| crystal | space group | system | experiment | functional | remark | calculated bandgap [eV] |
|---|---|---|---|---|---|---|
| chalcostibite-type copper antimony diselenide | - | +2.4% biaxial strain parallel to (010) | CuSbSe2 (Pnma): optical gap = 1.04 eV (taken as an indirect gap, at an unstated temperature, by diffuse reflectance, on a powder) | PBE+D3(BJ) | - | 0.6 |
| niobium diarsenide | C2/m | - | band gap = 0 eV (a metal, no gap) | GGA-PBEsol | - | 0.0 |
| W3MoO12 | P4/mmm | -3% uniaxial strain along [100] | - | LDA | - | 0.0 |
| MgCdZnO3 | P3m1 | - | - | GGA-PBE | - | 1.0 |
| RhPt | R-3m | - | - | LDA | - | 0.0 |
| rock-salt aluminum nitride | - | -2% biaxial strain parallel to (001) | unstrained AlN (phase not stated): band gap = 6.2 eV (298 K, second group's measurement, ±0.1 eV, optical absorption) | HSE06@PBE | - | 5.8 |
| SnO2 | C2/m | - | SnO2 (P42/mnm): band gap = 3.6 eV (n-type) | LDA | - | 0.8 |
| Ca6BiSbN2 | Fm-3m | - | - | r²SCAN | - | 0.7 |
| lithium bismuthide | P63/mmc | -2.4% [0001] uniaxial strain | unstrained Li3Bi (Fm-3m): band gap = 0.7 eV (thermal gap) | GLLB-SC | - | 1.2 |
| SnSb2Te4 | - | 2D sheet | - | HSE | doubtful: the step to a band edge, which was taken from another method's bands, may not hold here | 0.8 |
| Ti2NbN3 | I4/mmm | +2.4% biaxial strain parallel to (001) | - | optB88-vdW | - | 0.0 |
| Ga3AlAs3Sb | Cm | - | - | HSE06@PBE | - | 1.1 |
| HfSn3Se8 | I-42m | +1.5% biaxial strain in the (001) plane | - | GGA-PBEsol | - | 0.0 |
| indium(III) oxide | C2/m | - | In2O3 (cubic, Ia-3): band gap = 2.8 eV (direct) | HSE06@PBE | - | 2.4 |
| WMoSe4 | - | 2D sheet | - | HSE06@PBE | - | 2.1 |
| Sn3Se2 | P21/m | on the lattice of Sn3Te2 | - | HSE | doubtful: the step to a band edge, which was taken from another method's bands, may not hold here | 0.4 |
| GeSiC2 | P-6m2 | +1% axial strain along [0001] at fixed cross-section | - | HSE06@PBE | - | 2.1 |
| ZrHfO4 | I-4m2 | on the lattice of ZrTiO4 | - | HSE | - | 5.9 |
| Zr12MnCoTe4 | P-62m | +3% biaxial strain in the (0001) plane | - | AM05 | - | 0.0 |
| Ce2SrPbO6 | R3 | -3% biaxial strain parallel to (11-20) | - | HSEsol | - | 3.5 |
| chromium diselenide | - | 2D sheet, uniaxial strain εyy = +1%, y in-plane and ⊥ shortest lattice vector | - | r²SCAN | - | 0.0 |
| Pb2TiSnO6 | Pmm2 | - | - | r2SCAN0 | - | 4.2 |
| SrSnO2 | P21/m | shear strain of +2.25% between the [001] and [010] directions | - | SCAN | - | 2.0 |
| Al2PAs | R3m | - | - | HSE06@PBE | - | 2.1 |
| Ge3Si13 | Cm | -1% [100] uniaxial strain | - | PBE0@PBE | - | 1.6 |
| KLaSn2O6 | P4/mmm | +2.4% biaxial strain in the (001) plane | - | HSE06@PBE | - | 2.8 |
| cadmium iodide | R-3m | - | CdI2 (phase not stated): band gap = 3.1 eV (bulk) | GGA-PBE | - | 2.0 |
| Sn2WO5 | C2/m | cell parameters taken from Pb2WO5 | - | HSE06@PBE | - | 3.3 |
| BiRuO3 | R3c | -1% biaxial strain in the (11-20) plane | - | GGA-PBE | - | 0.0 |
| cubic strontium stannate | Pm-3m | - | SrSnO3 (orthorhombic perovskite, Pnma): band gap = 4.27 eV (indirect) | r²SCAN | - | 2.2 |
| MgZnO2 | P3m1 | - | Mg0.5Zn0.5O (alloy): band gap = 4.5 eV (film, metastable solid solution) | HSE06+D3(BJ) | - | 3.5 |
| W3Mo | R-3m | +2.4% biaxial strain in the (11-20) plane | - | r²SCAN | - | 0.0 |